DFT results

the (100) tetragonal ZrOS surface (film thickness 5.4 Å) was studied in HSE06@PBE, where its calculated smallest direct gap equals 2.725 eV.
monoclinic InGaAl3P2As3 (Cm) was studied in PBE, where its volume equals 23.5 Å³ per atom.
Within PBE, a neutral P-on-Ga antisite (site 2 of 2) in tetragonal Ga3AlP4 (P-4m2) (simulation box of 32 atoms) (remark: doubtful) is found to have a net spin moment of the cell of 0.222 μB and a largest spin moment on one atom of 0.028 μB.
Within MACE-MPA-0 (machine-learned potential), a neutral N vacancy (site 2 of 3) in Al2B3N5 (C2) (30-atom cell, from the pure elements) is found to have a formation energy of 4.93 eV.
Within PBE, monoclinic InCu3O2 (P2) is found to have a lattice constant b of 4.385 Å, a lattice constant c of 9.647 Å, a density of 5.781 g/cm³, a mean distance to the nearest neighbour of 1.947 Å, a β of the conventional cell of 102.0 ° and a shortest distance between two atoms of 1.842 Å.
The (100) surface of LaNi2P2 (I4/mmm) (6.0 Å film) was studied in PET-OMat-S (machine-learned potential), where its surface energy equals 1.20 J/m².
Within PBE0, sulvanite-type Cu3TaS4 (P-43m) is found to have a calculated band gap of 3.81 eV. In experiments on it, the band gap is 2.75 eV (powder, optical measurement).
Within PBEsol, rhombohedral K4ZnPAs (R3m) is found to have a formation energy of -0.40 eV per atom.
Within PBEsol, the (11-20) surface of PbSnSTe (R3m) (6.5 Å film) is found to have a mean distance to the nearest neighbour of 2.718 Å, a distance between the film's outermost nuclei of 4.551 Å and a shortest distance between two atoms of 2.431 Å.
Within EAM (force field), cubic Fe14CoPd (Pm-3m) is found to have a volume of 11.8 Å³ per atom.
Within PBEsol, the (001) surface of Ta2NbC3 (Immm) (4.7 Å film) is found to have a surface energy of 3.84 J/m².
the (10-10) rhombohedral MgAl surface (R-3m) (film thickness 6.2 Å) was studied in PBE, where its surface energy equals 0.75 J/m².